First-principles data

r2SCANh gives TlLuO2 [R-3m] a calculated smallest direct gap of 2.19 eV and a volumetric mass density of 10.62 g/cm³.

HSE06 hybrid DFT predicts that IBr [Cmcm, No. 63] has a calculated smallest direct gap of 2.28 eV.

r2SCAN+U predicts that RbMo3F6 [C2/m, No. 12] has a calculated smallest direct gap of 1.23 eV.

r2SCAN0 predicts that K3AcBr6 [R3, No. 146] has a calculated smallest direct gap of 6.86 eV, a volumetric mass density of 3.31 g/cm³ and an energy relative to the most stable decomposition products of 43 meV per atom.

GGA-PBE predicts that AgRuF8 [C2, No. 5] has a calculated smallest direct gap of 0.36 eV.

HSE06 hybrid DFT predicts that IrSi3P3 [Cm, No. 8] has a calculated smallest direct gap of 2.53 eV. Experimentally, it has a smallest direct gap of 1.8 eV (powder, diffuse reflectance).

HSE06 hybrid DFT predicts that thorite (ThSiO4) has a calculated smallest direct gap of 7.00 eV.

r2SCAN+rVV10 gives SrNi3O6 [R3, No. 146] a calculated smallest direct gap of 0.78 eV.

r2SCAN+U gives NaMn4O8 [P2, No. 3] a calculated smallest direct gap of 0.46 eV.

HSE06 hybrid DFT predicts that K3NaH4 [Pm-3m] has a calculated smallest direct gap of 3.25 eV.

HSE06 hybrid DFT gives AgPS3 [C2/m] a calculated smallest direct gap of 2.65 eV.

r2SCANh predicts that TlAcSe2 [P6_3/mmc, No. 194] has a calculated smallest direct gap of 3.01 eV, a volumetric mass density of 7.05 g/cm³ and an energy relative to the most stable decomposition products of 12 meV per atom.

HSE06 hybrid DFT gives SiH3(NH2) [Cmc2_1, No. 36] a calculated smallest direct gap of 6.07 eV.

HSE06 hybrid DFT gives Ba2AuN [Fd-3m] a calculated smallest direct gap of 1.03 eV.

HSE06 hybrid DFT gives MgFeBeH6 [I-4, No. 82] a calculated smallest direct gap of 4.24 eV.

r2SCAN+rVV10 predicts that Cs2NaRhI6 [Fm-3m, No. 225] has a calculated smallest direct gap of 0.86 eV.

HSE06 hybrid DFT predicts that Li2SrP4O12 [C2, No. 5] has a calculated smallest direct gap of 7.42 eV and an energy relative to the most stable decomposition products of 42 meV per atom.

HSE06 hybrid DFT predicts that NaLaTi2O6 [R32, No. 155] has a calculated smallest direct gap of 3.75 eV.

r2SCAN+U gives Fe3V3O10 [P-1, No. 2] a calculated smallest direct gap of 0.58 eV.

HSE06 hybrid DFT predicts that CsLa2CuSe6 [C2/c, No. 15] has a calculated smallest direct gap of 1.61 eV.

HSE06 hybrid DFT gives Tl3TaO4 [P6_3, No. 173] a calculated smallest direct gap of 4.03 eV, a volumetric mass density of 6.40 g/cm³ and an energy relative to the most stable decomposition products of 15 meV per atom.

HSE06 hybrid DFT predicts that KHg2InO4 [P2/m, No. 10] has a calculated smallest direct gap of 2.66 eV.

r2SCAN+rVV10 gives BiAs2Te3I3 [P31m, No. 157] a calculated smallest direct gap of 1.39 eV.

HSE06 hybrid DFT predicts that CaGa2S4 [I-4] has a calculated smallest direct gap of 4.14 eV. As measured, CaGa2S4 (orthorhombic, Fddd) has a band gap of 4.2 eV.